Computed values

## wolframite-type manganese molybdate (P2/c, no. 13), temperature: 300, grain: 20
Boltzmann equation in PET-OMat, on a structure that the potential relaxed and DFT didn't results
average fractional linewidth Γ/ω at T = 300 K from the phonon BTE with an ML potential: 2.70 %
proportion of lattice thermal conductivity due to interband phonon tunnelling at 300 K (Boltzmann transport, machine-learned interatomic potential): 9.16 %
τ_4ph⁻¹/τ_tot⁻¹ for heat-carrying phonons at T = 300 K (machine-learned potential, Boltzmann equation): 5.3 %
phonon MFP at 50% of cumulative κL at 300 K from the Boltzmann transport equation with an MLIP: 10.2 nm

## Al4Ta2Zr (I4/mmm, no. 139)
r²SCAN results
mass per unit volume: 7.66 g/cm3
ΔE vs. competing phases: 28 meV atom⁻¹
cohesive energy: 5.54 eV per atom
electronic density of states at the Fermi level N(EF): 0.23 per eV per atom

## Na3SbO4 (P2/c)
r2SCAN+rVV10 results
mean atomic volume: 12.0 Å³ per atom
observed: volume = 12.21 Å³/atom (diffraction)

## SrErAl3SiO3N4 (P63mc), (0001) surface
r²SCAN results
remark: perhaps lowered by a distortion
surface energy: 2.34 J m⁻²

## GeS3Sc6 (C2/m, no. 12), spin-orbit: if heavy
r²SCAN results
electrical resistivity due to phonon scattering at 300 K in the direction of highest conductivity (r²SCAN plus any spin-orbit coupling correction): 38.12 uOhm cm
resistivity anisotropy ρ_max/ρ_min (r2SCAN, with any spin-orbit correction): 1.48
phonon-limited resistivity at 77 K from the Ziman formula (r2SCAN, including any spin-orbit correction): 5.44 uOhm cm
temperature coefficient of the phonon-limited resistivity at 300 K (r2SCAN, with any spin-orbit correction): 0.380 % per K
electron transport relaxation time τtr at 300 K (Drude model, r2SCAN, incl. any SOC correction): 13.7 fs
ħω_p (r2SCAN, incl. any SOC correction): 2.86 eV

## cubic Sr2Si (Fm-3m)
r²SCAN results
formation energy per atom: -0.46 eV per atom
observed: Sr2Si (Pnma): formation enthalpy = -119.1 kJ/mol (powder, 298 K, Knudsen effusion mass spectrometry and weight loss)

## NaRhTe2 (P-3m1, no. 164)
r2SCAN+rVV10 results
mean atomic volume: 24.7 Å³ per atom

## ordered As2Te1.5S1.5 (Pmc21, no. 26)
r2SCAN with independent particles and HSE06's gap results
spread in the absorption edge across light polarizations: 0.35 eV
high-frequency dielectric constant ε∞ in the independent-particle approximation: 29.70
theoretical maximum solar cell efficiency for a film 500 nm thick: 9.2 %
absorption coefficient at 589 nm: 53.13 per μm

## Ba2Pd2Sn (Fdd2), (100) surface
r²SCAN results
surface energy: 0.72 J m⁻²

## Rb2Zn3S4 (Ibam)
r²SCAN results
modulus of elasticity in shear: 17 GPa
E-modulus: 44 GPa

## arsenopyrite-type RuSSb
HSE results
highest zone-centre vibrational wavenumber from HSE06, excluding the LO shift: 429 cm⁻¹
HSE06 Raman efficiency of the most intense line between 150 and 450 cm⁻¹: 3881.4 10⁻⁹ per cm and steradian
total Raman dS/dΩ (HSE06, non-LO modes, 150–450 cm⁻¹): 13721.1 10⁻⁹ per cm and steradian
fraction of the full spectrum's integrated Raman intensity due to the strongest line from 150 to 450 cm⁻¹, calculated with HSE06: 25 %

## Cr10Fe5Li3O24 (Cm, no. 8)
r2SCAN+U results
magnetization M: 0.31 μB/atom

## Cr2Mg3O7 (Cmc21, no. 36), temperature: 300
Boltzmann equation in the hybrid HSE06 results
mode-averaged relative phonon linewidth ⟨Γ/ω⟩ (HSE06 + BTE, 300 K): 2.58 %
ratio of coherences' conductivity κC to total lattice thermal conductivity at 300 K (Boltzmann equation, HSE06): 21.65 %

## AlMg2Sc (P4mm, no. 99)
r²SCAN results
mean atomic volume: 20.9 Å³ per atom

## Ga4HgP4Se (R3m, no. 160)
HSE results
calculated min. direct gap: 1.70 eV

## MgSnP2 (I-42d), temperature: 300
Boltzmann equation in the hybrid HSE06 results
direction-averaged lattice thermal conductivity κ_lat at 300 K from the HSE06 phonon BTE: 20.25 W/m·K
lattice contribution to the thermal conductivity at 300 K, minimized over direction (Boltzmann equation, HSE06 hybrid functional): 19.15 W/m·K
HSE06 Boltzmann-transport lattice thermal conductivity anisotropy (highest/lowest direction) at 300 K: 1.17
mode-averaged relative phonon linewidth ⟨Γ/ω⟩ (HSE06 + BTE, 300 K): 0.72 %
ratio of coherences' conductivity κC to total lattice thermal conductivity at 300 K (Boltzmann equation, HSE06): 0.63 %